First-principles data

palladium nickel germanide (PdNiGe2) (Pmm2, no. 25) / r2SCAN (remark: doubtful: it includes the strain energy of another functional's geometry) / E_f -0.2 eV atom⁻¹
Ag3Zn intermetallic (Pm-3m, no. 221) / PET-MAD-S 1.6 (machine-learned potential) / E_f 0.0 eV atom⁻¹
M′-NdTaO4 / PBEsol / E_f -3.3 eV atom⁻¹
Y2Zr2O7 pyrochlore / PBE / E_f -3.5 eV atom⁻¹; vs lab value: Y2Zr2O7 (Fm-3m): formation enthalpy = -985.18 kcal/mol (298 K)
ordered In0.75Al0.25P0.75Sb0.125As0.125 (Cm, no. 8) / BLYP+D3(BJ) / E_f -0.3 eV atom⁻¹
ZrMoSe2Te2 (Pm) / r2SCAN (remark: doubtful: it includes the strain energy of another functional's geometry) / E_f -0.7 eV atom⁻¹
AlInGa4Se3S3 (Cm, no. 8) / PBEsol+D3(BJ) (remark: doubtful: it includes the strain energy of another functional's geometry) / E_f -0.6 eV atom⁻¹
ordered Cs0.8Rb0.2F (C2/m, no. 12) / PET-MAD-S 1.6 (machine-learned potential) / E_f -2.9 eV atom⁻¹
ordered In0.5Al0.25Ga1.25O3 (P1, no. 1) / MACE-MPA-0+D3(BJ) (machine-learned potential) / E_f -2.1 eV atom⁻¹
ordered Si0.25Ge0.75 (Cmcm, no. 63) / SevenNet-0 (machine-learned potential) / E_f 0.0 eV atom⁻¹
ordered Sn0.2Si0.1Ge0.7 (Cm, no. 8) / r2SCAN / E_f 0.0 eV atom⁻¹
V3MoO8 (Immm) / PBEsol / E_f -2.3 eV atom⁻¹
MnP-type WP (Pnma, no. 62) / PET-OMat-S (machine-learned potential) / E_f -0.4 eV atom⁻¹
ordered As2Se0.5S2.5, nanosheet / MACE-MPA-0 (machine-learned potential) / E_f -0.1 eV atom⁻¹
ordered Hf0.5Ti1.5N (Pmn2_1, no. 31) / r2SCAN / E_f -1.4 eV atom⁻¹
Ti2ZrVGe2Si6 (C222, no. 21) / PET-OMat-S (machine-learned potential) / E_f -0.5 eV atom⁻¹
TiNbGa2 (Pmmm) / PW91 (remark: doubtful: it includes the strain energy of another functional's geometry) / E_f -0.3 eV atom⁻¹
gallium indium oxide (GaInO3) (R3c, no. 161) / revPBE / E_f -1.5 eV atom⁻¹
CaAl2Si2 (P-3m1) / PBEsol / E_f -0.3 eV atom⁻¹
calcium bismuth oxide (Ca4Bi2O) (I4/mmm, no. 139) / PBEsol / E_f -1.6 eV atom⁻¹
MoFeGa intermetallic (I4mm, no. 107) / LDA (remark: doubtful: it includes the strain energy of another functional's geometry) / E_f -0.2 eV atom⁻¹
Sr5Sb2PO12 (P-1, no. 2) / PBE / E_f -2.2 eV atom⁻¹
TiWAgCu2 intermetallic (I4mm, no. 107) / PBEsol / E_f 0.2 eV atom⁻¹
ordered Zr0.5Ti0.5O2 (C2/m, no. 12) / PBE / E_f -3.2 eV atom⁻¹; vs lab value: ZrTiO4 (alloy, Pbcn): formation enthalpy = -2024 kJ/mol (298 K, oxide-melt solution calorimetry)